formula & symmetry & system & theory & remark & result & observed \\
\hline
Nb3GaSi & Cmmm & - & r2SCAN & - & bulk modulus K 191 GPa & - \\
rhombohedral MnIr₂Al₄ & R3̄m & - & r2SCAN & - & E_form of the lowest-energy stoichiometric antisite pair 1.56 eV & - \\
tetragonal ScNi₂Ge₃(001) surface & I4/mmm & non-spin-polarized & r2SCAN & - & work function Φ 4.45 eV & - \\
orthorhombic CuAuS & Cmme & - & r2SCAN & - & net magnetization 0.00 μ_B/atom & - \\
monoclinic Ca₇TiIr₁₆O₄₈ & C2/m & - & r2SCAN & - & modulus of elasticity in shear 51 GPa; elastic modulus 136 GPa & - \\
orthorhombic molybdenum nickel boride & - & - & r2SCAN & - & modulus of elasticity in shear 195 GPa; elastic modulus 486 GPa & - \\
Y6As5Se & C2/m & - & r2SCAN & - & mass density 5.56 g/cm^3; E_compound − E_competing phases -9 meV per atom; cohesive energy per atom 5.37 eV/atom; electronic density of states at the Fermi level N(EF) 0.17 per eV per atom & - \\
half-Heusler LiGaSn(310) surface & - & - & r2SCAN & - & surface energy 0.87 J/m2 & - \\
cubic Ni₂FeO₄ & Fd3̄m & - & r2SCAN & - & formation energy from the elements -1.36 eV/atom & - \\
Tb2MgGe2 & P4/mbm & (211) surface & r2SCAN & - & surface energy 1.27 J/m2 & - \\
hexagonal Zn₂GaO₂N & P6₃mc & gap: HSE06, wavelength: 589, thickness: 500 & r²SCAN with independent particles and HSE06's gap, at 589 nm & - & refractive index at 589 nm (for photon energies below the direct gap) 2.16; birefringence at 589 nm (if below the direct band gap) 0.006 & - \\
FeB-type LaSi & Pnma & (102) surface & r2SCAN & - & surface energy 0.96 J/m2 & - \\
Ca5Si3 & I4/mcm & - & r2SCAN & - & formation energy from the elements -0.56 eV/atom & formation enthalpy = -442.4 kJ/mol (powder, 298 K, Knudsen effusion mass spectrometry and microbalance) \\
Y2CTe & R-3m & (10-14) surface & r2SCAN & - & surface energy 0.60 J/m2 & - \\
cubic ReTeSe(211) surface & F4̄3m & - & r2SCAN & may be polar & surface energy 0.80 J/m2 & - \\
tetragonal PuInBi₂ & P4/mmm & - & r2SCAN & - & formation energy from the elements -0.43 eV/atom & - \\
orthorhombic TiIr(131) surface & Cmmm & - & r2SCAN & - & work function Φ 4.12 eV & - \\
orthorhombic CoPd₂Te₂ & Ibam & - & r2SCAN & - & E_surf for the lowest-energy termination of the most easily formed face 0.28 J/m2 & - \\
orthorhombic Ac₃CoO₆ & Cmc2₁ & - & HSE06, on the structure from r²SCAN & - & ion-clamped dielectric constant 3.96 & - \\
cubic LiMgPdSb(100) surface & F4̄3m & - & r²SCAN+rVV10 & - & surface energy 0.78 J/m2 & - \\
Ti3Nb2C4 & C2/m & (001) surface & r2SCAN & - & work function Φ 3.43 eV & - \\
tetragonal Ca₈Ti₇GeO₂₄ & I4/m & - & HSE06 & - & average volume per atom 11.0 Å³ per atom & - \\
Nd3SbTe2 & Immm & anion: Te & r²SCAN+rVV10 & - & reaction energy for hydrolysis to H₂Te 0.00 eV per H₂O & - \\
orthorhombic DyPdCd₂(113) surface & Cmcm & - & r2SCAN & - & surface energy 1.16 J/m2 & - \\